Calculated properties

We ran rVV10 on orthorhombic GdScS$_3$ [Pnma] and found that its lattice constant a is 7.099 angstrom, its unit cell dimension b is 9.556 angstrom and its unit-cell parameter c is 6.446 angstrom. In experiments on it, a = 7.036, b = 9.457, c = 6.383 Å (diffraction, on the paper's own axes).
When bcc vanadium is calculated with PBE+D3, the μ$_{spin}$(V) is 0.00 Bohr magnetons.
We ran HSE06+D3 on orthorhombic dicalcium cuprate [Immm] and found that its μ$_{spin}$(Cu) is 0.64 Bohr magnetons. As measured, it has an ordered moment of 0.09 μB (quasi one-dimensional corner-sharing Cu-O chain structure, single crystal, for Cu, zero-field muon spin relaxation).
When hexagonal Sc$_5$Pb$_3$ [P6$_3$/mcm] is calculated with r²SCAN+rVV10, the cell volume per atom is 24.0 A^3/atom. Experiment gives Sc5Pb3 (P63/mcm) a volume of 23.90 Å³/atom (diffraction).
We ran r²SCAN+D3 on monoclinic copper(II) fluoride [P2$_1$/c] (remark: in its own antiferromagnetic order) and found that its magnetic moment per atom is 0.00 μ_B/atom.
We ran DFT (PBEsol) on D8m pentavanadium trisilicide and found that its lattice constant a is 9.312 angstrom and its unit-cell parameter c is 4.679 angstrom. As measured, it has a = 9.428, c = 4.756 Å (tetragonal, W5Si3 type, high-temperature phase).
When hexagonal Ti$_2$GaN [P6$_3$/mmc] is calculated with SCAN, the polycrystalline shear modulus G is 120 GPa, the aggregate Young's modulus is 294 GPa, the Poisson's ratio of a randomly oriented polycrystal is 0.221, the elastic constant C$_{11}$ is 331 GPa, the elastic constant C$_{12}$ is 86.8 GPa and the elastic constant C$_{13}$ is 110 GPa.
We ran optB86b-vdW on trogtalite (cobalt diselenide) and found that its ΔE$_f$ is -0.32 eV atom⁻¹. In the lab, it shows a formation enthalpy of -105.5 kJ/mol (298.15 K, selected mean of calorimetric and electrochemical cell values).
We ran PBE0 on Cr2O3 [R-3c] and found that its lattice constant a is 4.950 angstrom and its unit-cell parameter c is 13.586 angstrom. When it is measured, a = 4.954, c = 13.584 Å (hexagonal).
We ran rev-vdW-DF2 on tetragonal terbium tetraboride [P4/mbm] and found that its cell volume per atom is 10.1 A^3/atom. Experiment gives it a volume of 10.25 Å³/atom (diffraction).
When langbeinite thallium cadmium sulfate is calculated with r²SCAN+D4, the calculated minimum direct band gap is 5.15 eV.
When double perovskite barium magnesium tungstate [Fm$\bar{3}$m] is calculated with B3LYP, the high-frequency relative permittivity is 3.99.
When tiemannite (mercury selenide) is calculated with AM05, the TO phonon wavenumber at the Brillouin zone centre is 119 cm⁻¹. In experiments on it, the zone-centre TO phonon is 130 cm⁻¹.
We ran HSE06 hybrid DFT on tetragonal Mn$_3$Ta$_2$O$_8$ [I4$_1$/a] and found that its calculated minimum direct band gap is 3.84 eV.
When L21 Co$_2$TiAl is calculated with HSE06 hybrid DFT (remark: in its own antiferromagnetic order), the magnetic moment per atom is 0.00 μ_B/atom. When it is measured, the saturation moment per atom is 0.177 μB (at 4.2 or 5 K).
We ran vdW-DF2 on monoclinic CsLaP$_4$O$_{12}$ [P2$_1$] and found that its ΔE$_f$ is -2.54 eV atom⁻¹.
When rhombohedral chromium(III) fluoride [R$\bar{3}$c] is calculated with rVV10, the ΔE$_f$ is -2.80 eV atom⁻¹. Experiment gives it a formation enthalpy of -1159 kJ/mol, or -3.003 eV/atom (298 K).
We ran DFT-LDA on double perovskite barium nickel tungstate and found that its longitudinal sound velocity is 5.75 km/s, its transverse sound speed c$_T$ is 3.13 km/s and its Debye temperature θ$_D$ is 449 K.
When orthorhombic magnesium tetraboride [Pnma] is calculated with rVV10, the calculated minimum direct band gap is 0.67 eV.
We ran revTPSS on ThCr2Si2-type BaPd2As2 [I4/mmm] and found that its lattice constant a is 4.460 angstrom and its unit-cell parameter c is 10.426 angstrom. Experiment gives BaPd2As2 (I4/mmm) a = 4.486, c = 10.315 Å (high-temperature form, ThCr2Si2 type).
We ran revTPSS on AlBr3 [P21/c] (remark: it relaxed far from the starting structure) and found that its lattice constant a is 7.683 angstrom, its unit cell dimension b is 10.629 angstrom, its unit-cell parameter c is 10.394 angstrom and its unit-cell angle β is 95.03 degrees.
We ran r²SCAN+D3 on defect chalcopyrite HgIn$_2$Te$_4$ and found that its lattice constant a is 6.294 angstrom and its unit-cell parameter c is 12.471 angstrom. In experiments on HgIn2Te4 (I-4), a = 6.186, c = 12.37 Å (defect chalcopyrite, 298 K, structure assignment uncertain).
We ran r2SCAN meta-GGA on rhombohedral antimony triiodide [R$\bar{3}$] and found that its lattice constant a is 7.564 angstrom and its unit-cell parameter c is 21.500 angstrom. Experiment gives it a = 7.48 Å (BiI3 type).
We ran r2SCAN meta-GGA on monoclinic osmium digermanide [C2/m] and found that its cohesive energy is 5.35 eV atom⁻¹.